First-principles data

Task: estimate the DFT-HSE06 result for CN2Nb3Ru (space group Immm, orthorhombic).
Answer: E_form -0.7 eV atom⁻¹

Q: What does MVS give for AgCu2Ir (space group P4/mmm, tetragonal) (under 2.5 GPa)?
A: The density of states within about 0.2 eV of the Fermi energy is 0.816 states/eV per atom and the average electron speed at the Fermi level is 3.736 10⁵ m/s.

Task: estimate the DFT-r2SCAN result for Cu2GeSSe2 (space group Cmc21, orthorhombic) (+2.4% (010) biaxial strain, out-of-plane dimension fixed).
Answer: min. optical phonon freq. at Γ (imag. as negative) 55.97 cm-1

Task: estimate the MGGAC result for BaBr6Cs2Mn (space group P-3m1, trigonal) (using the Cs2SrMnBr6 cell parameters).
Answer: total magnetic moment per atom 0.5 μB per atom

Q: What does DFT-r2SCAN give for Al5Cu3 (space group P2/m, monoclinic)?
A: The λe-ph is 0.331 and the electronic mean free path ℓ at 300 K is 15.48 nm.

Q: What does DFT (LDA) give for CaLa2Te3 (space group P-3m1)?
A: The density of states within about 0.2 eV of the Fermi energy is 0.511 states/eV per atom.

Task: estimate the DFT-r2SCAN result for O4ScY (space group Cm, monoclinic) (under 9 GPa) (remark: without LO-TO splitting).
Answer: top zone-centre optical mode 956 cm-1

Q: What does DFT-r2SCAN give for CCo2LaNi (space group P4/mmm, tetragonal)?
A: The density of states within about 0.4 eV of the Fermi energy is 0.678 states/eV per atom and the frequency of the highest optical mode at Γ in the computed cell is 593.0 cm-1.

Task: estimate the DFT-PBEsol result for Cu2HgSSe3Si (space group Cm, monoclinic).
Answer: cell volume per atom 21 A^3/atom

Task: estimate the r2SCAN+rVV10 result for Hf2O6PbSr (space group Imm2, orthorhombic).
Answer: hole eff. mass (directional harmonic avg.) 1.793 m0

Q: What does DFT (LDA) give for YAu2Si2 (space group I4/mmm) (on the lattice of YFe2Si2) (remark: without LO-TO splitting)?
A: The top zone-centre optical mode is 742 cm-1.

Task: estimate the DFT-PBEsol result for Cr3Si-type Nb3Sb (under 4 GPa) (remark: doubtful).
Answer: density of states within about 0.2 eV of the Fermi energy 0.568 states/eV per atom

Task: estimate the r2SCAN+D3(BJ) result for In3O6Sc (space group R-3, rhombohedral).
Answer: min. optical phonon freq. at Γ (imag. as negative) 93.78 cm-1, ε∞ (isotropic average) 4.285, orientationally averaged refractive index in the long-wavelength limit 2.070 and birefringence Δn (ne − no) -0.033

Q: What does EAM (force field) give for NiPt2W (space group I-4m2, tetragonal) (remark: doubtful: it relaxed to a cell whose proportions differ from the given one's by over 8%)?
A: The cell volume per atom is 15 A^3/atom.

Task: estimate the DFT-PBEsol result for Pd2TiZn (space group I4/mmm, tetragonal).
Answer: incompressibility 179 GPa

Q: What does DFT-r2SCAN give for AlMo2O8Rb (space group P-3m1, trigonal)?
A: The calculated density is 3.583 g/cm3, the mean NN distance is 1.872 Å, the cell parameter a is 5.566 Å, the cell length c is 7.467 Å and the ⟨d⟩ from the Rb site to its 12 NNs is 3.133 Å.

Task: estimate the HSEsol result for FI3K2V (space group Immm, orthorhombic).
Answer: cell volume per atom 31 A^3/atom

Q: What does DFT-r2SCAN give for In2Al3As5 (space group I-4m2)?
A: The calculated direct band gap is 1.313 eV.

Task: estimate the DFT-HSE06 result for BiO4Ta (space group Cmc21, orthorhombic).
Answer: calculated direct band gap 4.339 eV
Experimentally, BiO4Ta (P-1) has a band gap of 3.06 eV (powder, UV-vis diffuse reflectance).

Task: estimate the M06-SX result for monoclinic BiO4V (space group C2/c, monoclinic).
Answer: calculated band gap 3.9 eV

Q: What does rev-vdW-DF2 give for HfS2Sn (space group R-3m, rhombohedral)?
A: The density of states within about 0.2 eV of the Fermi energy is 0.454 states/eV per atom and the average electron speed at the Fermi level is 6.760 10⁵ m/s.

Task: estimate the DFT-HSE06 result for Mg5Te6Zn (space group P-31m, trigonal) (+2% strain along [0001], no Poisson relaxation) (remark: without LO-TO splitting).
Answer: top zone-centre optical mode 285 cm-1

Q: What does DFT-r2SCAN give for F6MnZr (space group Fm-3m, cubic) (using the MnTiF6 cell parameters) (remark: without LO-TO splitting)?
A: The top zone-centre optical mode is 747 cm-1.

Task: estimate the DFT-HSE06 result for C49 Si2Ti (space group Cmcm, orthorhombic) (+1% (100) biaxial strain).
Answer: cell volume per atom 14 A^3/atom
When unstrained Si2Ti (Fddd) is measured, the volume is 14.14 Å³/atom (diffraction).

Task: estimate the SCAN result for AgLi2Sn (space group Fm-3m, cubic).
Answer: density of states within about 0.2 eV of the Fermi energy 0.273 states/eV per atom and average electron speed at the Fermi level 11.28 10⁵ m/s

Q: What does rVV10 give for AsMg2PSe6 (space group R3, rhombohedral)?
A: The incompressibility is 29 GPa.

Q: What does DFT-PBEsol give for CuInAl3GaS8 (space group R3m)?
A: The cell volume per atom is 18 A^3/atom.

Q: What does DFT-PBEsol give for Ta2VW3 (space group P4/mmm, tetragonal) (using the TiTa2W3 cell parameters)?
A: The ρλ product along [001] is 7.472 10⁻¹⁶ Ω m².

Task: estimate the EAM (force field) result for NiPdPt2 (space group P4/mmm, tetragonal) (remark: without LO-TO splitting).
Answer: top zone-centre optical mode 237 cm-1

Q: What does HSE12s give for In2O5SeSr3 (space group P4/mmm, tetragonal)?
A: The calculated band gap is 2.0 eV.

Q: What does DFT-r2SCAN give for C15 TiCo2 (space group Fd-3m) (+2% biaxial strain in the (110) plane)?
A: The calculated density is 7.542 g/cm3, the mean NN distance is 2.452 Å, the smallest first-neighbour distance of titanium is 2.711 Å, the distance from Ti to its farthest first-shell neighbor is 2.894 Å and the ε⊥ (normal to the (110) plane) is -1.433 %.

Task: estimate the DFT-PBEsol result for MgS5Sr4 (space group I4/mmm, tetragonal).
Answer: CBM effective mass 0.43 m0